- In3BN3P (space group Cm): mBEEF average volume per atom 15.4 A^3/atom
- SrRuCoO6 (space group P312, trigonal): PBEsol average volume per atom 12.7 A^3/atom
- SnHg3S4 (space group P-43m, cubic), (001) in-plane biaxial strain of +2%: r2SCAN average volume per atom 28.0 A^3/atom
- AgZnTe2 (space group I-42d, tetragonal), +1.5% [110] uniaxial strain: PET-OMat-S (machine-learned potential) average volume per atom 30.7 A^3/atom
- InGa3Tl4Se8 (space group P3m1, trigonal): rev-vdW-DF2 average volume per atom 28.6 A^3/atom
- AuNi8CuSn2 (space group P3m1, trigonal): PET-OMat-S (machine-learned potential) average volume per atom 13.0 A^3/atom
- KAuC2N2 (space group R-3m, rhombohedral): PET-OMAD-S (machine-learned potential) average volume per atom 22.5 A^3/atom; vs expt.: KAuC2N2 (R-3): volume 22.41 Å³/atom (diffraction)
- ScTa2Ga4 (space group I4/mmm): SevenNet-l3i5 (machine-learned potential) average volume per atom 17.8 A^3/atom